Calculated properties

HfSiO4 in P-4m2 | DFT (PBE) | volume 10.4 Å³/atom; vs measured: HfSiO4 (I41/amd): volume = 10.73 Å³/atom (diffraction)